Computed values

GeSi$_3$ (space group Pmn2$_1$)
functional: r²SCAN
unit-cell parameter a: 3.885 angstrom
lattice parameter b: 7.768 angstrom
unit cell dimension c: 5.493 angstrom
theoretical density: 3.143 g/cm^3
mean nearest-neighbour distance: 2.364 angstrom

CdCN$_2$ (space group R$\bar{3}$m), biaxially strained by +1% in the (0001) plane
functional: r²SCAN
unit-cell parameter a: 3.583 angstrom
unit cell dimension c: 14.46 angstrom
theoretical density: 4.723 g/cm^3
mean nearest-neighbour distance: 1.517 angstrom
shortest N–neighbor distance in the first coordination shell: 1.228 angstrom
longest N–X distance (X = first-shell neighbor): 1.228 angstrom
experiment: unstrained CdCN2 (R-3m): a = 3.532, c = 14.555 Å (diffraction)